Calculated properties

Formula, Symmetry, Case, Theory, Remark, Magnetization M [μB per atom], measured
MnTiF₆, Fm3̄m, under uniaxial strain of +1% in the [111] direction, MS-B86bl, -, 0.62, -
RbOsF6, R-3m, on the lattice of CsOsF6, vdW-DF-C09, -, 0.38, -
Mn2Fe2PdNi, P2/m, -, vdW-DF-cx, -, 2.21, -
CsLiMnTe2, I-4m2, +1.6% biaxial strain in the (001) plane, PBEsol+U, not the ground state, 1.00, -
Sr₂MnO₄, I4/mmm, under biaxial strain of +2.4% in the (100) plane, r2SCAN-L, not the ground state, 0.43, -
L21 MnCo₂Sn, -, [110]–[001] shear strain: +2.25%, DFT-LDA, -, 1.25, "unstrained MnCo2Sn (Fm-3m): saturation moment per atom = 1.235 μB (powder, 5 K, SQUID)"
Co₄Zn, I4/m, P = 8 GPa, DFT-LDA, -, 1.10, -
HfV₂N, P4/nmm, lattice fixed to that of HfTa₂N, MS1, doubtful: the cell isn't fully relaxed, 0.25, -
FePt₂Ni, P4/mmm, -, r2SCAN+rVV10, -, 1.28, -
RbVI₃, P6₃/mmc, lattice fixed to that of CsVI₃, DFT (PBEsol), -, 0.60, -
Sr2OsRuFe2Si4, C222, -, r2SCAN meta-GGA, not the ground state, 0.42, -
PtCo4Pd, P2/m, -, N12, -, 1.20, -
FeAu₃, I4/mmm, -, DFT-LDA, -, 0.78, "FeAu3 (alloy, Fm-3m): saturation moment per atom = 0.725 μB"
ZrIrCoAl, F4̄3m, -, TPSS, -, 0.25, -
Mn₂SnO₄, Cmmm, -, HSE06 hybrid DFT, -, 0.00, "Mn2SnO4 (inverse spinel, Fd-3m): saturation moment per atom = 0.0529 μB (low temperature, canted spins)"
CoPt, Pmma, -, r2SCAN+rVV10, not the ground state, 0.00, "CoPt (CuAu type, P4/mmm): saturation moment per atom = 1 μB (0 K, ordered state)"